First-principles data

- Ni2Si (Pnma): HSEsol formation enthalpy -0.65 eV/atom; vs experiment: formation enthalpy = -33.6 kcal/mol, or -0.486 eV/atom (δ, orthorhombic)
- Co3 Nb1 (P6_3mc): r2SCAN0 formation enthalpy -0.06 eV/atom; vs experiment: Co3 Nb1 (phase not stated): formation enthalpy = -14.1 kcal/mol (298 K)
- Cs2Sb (Pnma): LDA formation enthalpy -0.52 eV/atom
- MnGeO3 (Pbca): rev-vdW-DF2 formation enthalpy -1.64 eV/atom
- BaV2O6·H2O (P212121): r²SCAN formation enthalpy -2.40 eV/atom
- marcasite RuP2: BEEF-vdW formation enthalpy -0.57 eV/atom
- half-Heusler LiCdP (F-43m): SCAN formation enthalpy -0.56 eV/atom
- TlCl (Pm-3m): PBE0 formation enthalpy -1.05 eV/atom; vs experiment: formation enthalpy = -1.058 eV/atom (298 K)
- Pd2TiIn (Fm-3m): rev-vdW-DF2 formation enthalpy -0.58 eV/atom
- PtPb (P63/mmc): vdW-DF-cx formation enthalpy -0.18 eV/atom; vs experiment: formation enthalpy = -69 kJ/mol (give or take 0.034, by direct synthesis calorimetry)
- PrFe4P12 (Im-3): rev-vdW-DF2 formation enthalpy -0.67 eV/atom
- Ba2 Gd1 In1 Te5 (Cmc2_1): PBE0 formation enthalpy -1.55 eV/atom
- C54 TiSi2: PET-OMat (a learned potential that was trained on PBE), at its own relaxed structure and not DFT's formation enthalpy -0.55 eV/atom; vs experiment: formation enthalpy = -42.9 kcal/mol (298 K)
- chiolite (Na5Al3F14): r2SCAN+D3 formation enthalpy -3.54 eV/atom; vs experiment: formation enthalpy = -7580 kJ/mol, or -3.57 eV/atom (298 K, thermochemical tables)
- Nb2SnC MAX phase: LDA formation enthalpy -0.53 eV/atom
- La2Zr2O7 pyrochlore: HSE06+D3 formation enthalpy -3.71 eV/atom; vs experiment: formation enthalpy = -4102 kJ/mol (powder, 298 K, high-temperature oxide melt drop solution calorimetry)